Computed values

trigonal BrHIY [P-3m1], atomically thin sheet, 3 layers; r²SCAN+rVV10; calculated minimum vertical band gap: 3.739 eV
PbZrF6 (lead hexafluorozirconate), (110)-oriented film, about 9 Å thick, with H for the outermost F; HSE03; calculated minimum vertical band gap: 3.913 eV
trigonal ZnRe2O8 (zinc perrhenate) [P-3m1], atomically thin sheet, 2 layers; HSE06+D3(BJ); calculated minimum vertical band gap: 5.436 eV
cesium potassium iodide (Cs2KI3), (11-20)-oriented film, about 10 Å thick ({110} on the underlying cubic axes), with Rb for the outermost Cs; HSE06; calculated minimum vertical band gap: 4.420 eV
rhombohedral KPF6 (potassium hexafluorophosphate) [R-3], (11-20) surface, 14.6 Å film; HSE06; calculated minimum vertical band gap: 9.608 eV
hexagonal OSrTeZn [P63mc]; HSE06; calculated minimum vertical band gap: 2.812 eV
tetragonal Pb5Se4Te(001) slab [I4/mmm], 15.4 Å film; HISS; calculated minimum vertical band gap: 0.846 eV
Zn6S5Se [C2]; HSE12; calculated minimum vertical band gap: 3.431 eV
tetragonal TaO2 (tantalum(IV) oxide) [I41/a], (110) surface, 6.8 Å film; r2SCAN; calculated minimum vertical band gap: 0.743 eV; vs observed: TaO2 (P42/mnm): band gap = 0.3 eV (film, spectroscopic ellipsometry)
Ba2GeO2S2 [P21/m], (010) surface, 9.2 Å film; N12; calculated minimum vertical band gap: 3.231 eV
tetragonal AcBLi2S4(100) slab [I-42m], 15.8 Å film; PBEsol; calculated minimum vertical band gap: 1.788 eV
orthorhombic strontium gold phosphide (SrAuP) [Cmc21], (010) surface, 11.5 Å film; MS1; calculated minimum vertical band gap: 0.237 eV
rhombohedral Al2Ga3P3Sb2(11-20) slab [R3m], 4.0 Å film; HSE06; calculated minimum vertical band gap: 2.512 eV
trigonal cesium silver tin chloride (CsAgSnCl6) [P312]; HSE06; calculated minimum vertical band gap: 3.211 eV
cubic radium calcium tungsten oxide (Ra2CaWO6) [Fm-3m], (110) surface, 9.0 Å film; HSE06; calculated minimum vertical band gap: 3.548 eV
orthorhombic magnesium cadmium sulfide (MgCdS2) [Pmc21], (010) surface, 14.1 Å film; r²SCAN+rVV10; calculated minimum vertical band gap: 2.726 eV
corundum-type gallium sesquioxide(0001) slab, 4.5 Å film; HSE06@PBE; calculated minimum vertical band gap: 4.035 eV; vs observed: bulk Ga2O3 (α (corundum), R-3c): smallest direct gap = 5.3 eV
Sr2ZnO3 [C2/c], (001) surface, 17.7 Å film; HSE06; calculated minimum vertical band gap: 3.641 eV
monoclinic Ge2Si3Sn(010) slab [Cm], 4.0 Å film, hydrogen-capped; sX-LDA; calculated minimum vertical band gap: 2.261 eV
LiAlSe2 [Pna21], (010) surface, 8.3 Å film; HSE06; calculated minimum vertical band gap: 3.944 eV; vs observed: bulk LiAlSe2 (Pna21): band gap = 3.6 eV (powder, optical band gap)
hexagonal scandium indium sulfide (ScInS2) [P63/mmc], (11-20) surface, 7.3 Å film; HSEsol; calculated minimum vertical band gap: 2.035 eV
monoclinic Li4O5Se [C2/c]; HSE06; calculated minimum vertical band gap: 5.039 eV
rhombohedral scandium indium selenide (ScInSe2) [R-3m]; HSE06; calculated minimum vertical band gap: 1.614 eV
cubic rubidium magnesium cadmium fluoride (Rb2MgCdF6) [Fm-3m], (110) surface, 9.0 Å film; HSE12s; calculated minimum vertical band gap: 5.377 eV
monoclinic FO3SeY(010) slab [P21/m], 10.5 Å film; HISS; calculated minimum vertical band gap: 6.085 eV
orthorhombic SbScTe(001) slab [Pnma], 14.5 Å film; HSEsol; calculated minimum vertical band gap: 0.687 eV
Na2LiRhH6 [Fm-3m], (110) surface, 7.6 Å film; HSEsol; calculated minimum vertical band gap: 3.773 eV
orthorhombic Ag2CaGeS4(100) slab [I222], 10.2 Å film; PBEsol; calculated minimum vertical band gap: 0.933 eV
cubic mercury difluoride(110) slab, 9.8 Å film; HSE06; calculated minimum vertical band gap: 2.859 eV
monoclinic CdCu2GeSSe3(010) slab [Cm], 12.0 Å film; AM05; calculated minimum vertical band gap: 0.690 eV
Rb2CdF2Cl2, (100) film, about 9 Å thick (on the ordered crystal's own axes), with Zn for the outermost Cd; HSE06; calculated minimum vertical band gap: 5.354 eV
tetragonal beryllium cadmium telluride (Be4CdTe5) [I-4m2], (100) surface, 8.1 Å film; N12; calculated minimum vertical band gap: 1.896 eV